Simulation summary

[r2SCAN] cubic CdSe (F4̄3m): volume = 28.8 Å³ per atom [experimental value: CdSe (P63mc): volume = 28.05 Å³/atom (diffraction)]
[optPBE-vdW] Cu₂SnTe₃ (Imm2): density of states within about 0.2 eV of the Fermi level = 0.189 states/eV per atom
[r2SCAN+rVV10] Hg₂C₂P₃N (P2₁): mean distance from N to its nearest neighbour = 1.168 Å, mean distance from P to its nearest neighbour = 1.683 Å
[DD-r2SCANH] Cs₂ZnSiTe₄ (I4̄2m): calculated band gap = 2.59 eV